DFT results

* RhCo<sub>6</sub>Ni (#6): PBE electronic density of states near the Fermi level (within about 0.2 eV) 1.152 states/eV per atom, spin polarisation near the Fermi level -58.45 %, largest atomic spin magnetic moment 1.764 μ_B
* Mo<sub>3</sub>Se<sub>5</sub>S, 2D sheet, under an in-plane biaxial strain of -0.75%: PW91 (remark: doubtful) E<sub>vac</sub> − E<sub>VBM</sub> 5.5 eV
* CaPd<sub>2</sub>As<sub>2</sub> (#139), (001)-plane biaxial strain: -4.5%: PET-OMat-S (machine-learned potential) V/N 19 Å³/atom
* CrPtS<sub>4</sub> (#10): rev-vdW-DF2 d<sub>min</sub>(S–first shell) 2.360 angstrom, maximum distance from S to its first-shell neighbors 2.412 angstrom
* MoP (P-6m2): PBE+D2 V/N 14 Å³/atom [experimental value: volume = 14.35 Å³/atom (diffraction)]
* ordered AlP<sub>0.5</sub>As<sub>0.5</sub> (#156), -1.6% [0001] uniaxial strain: mBJ calculated band-gap energy 2.3 eV
* MgCuZn<sub>2</sub>O<sub>4</sub> (#6): PBEsol mass per unit volume 4.998 g/cm3, avg. NN distance r<sub>NN</sub> 1.954 angstrom, lattice parameter along the a axis 5.143 angstrom, b-axis lattice constant 3.250 angstrom, length of lattice vector c 5.618 angstrom, lattice angle β of the conventional cell 90.26 degrees
* SrZn<sub>2</sub>Sb<sub>2</sub> (#164): PBEsol electronic density of states near the Fermi level (within about 0.2 eV) 0.040 states/eV per atom
* Mn<sub>2</sub>RhCoGe<sub>2</sub> (#187): PBEsol electronic density of states near the Fermi level (within about 0.2 eV) 0.708 states/eV per atom, spin polarisation near the Fermi level -10.98 %, largest atomic spin magnetic moment 2.688 μ_B
* ZrCd (#129): PBE ΔH<sub>f</sub> -0.1 eV per atom
* wurtzite InP, (0001)-plane biaxial strain: -1%: GFN1-xTB (tight binding) V/N 26 Å³/atom [experimental value: unstrained InP (F-43m): volume = 25.27 Å³/atom (diffraction)]
* B<sub>4</sub>N<sub>3</sub>As (#187): GFN1-xTB (tight binding) (remark: doubtful: it relaxed to a cell whose proportions differ from the given one's by over 8%) V/N 10 Å³/atom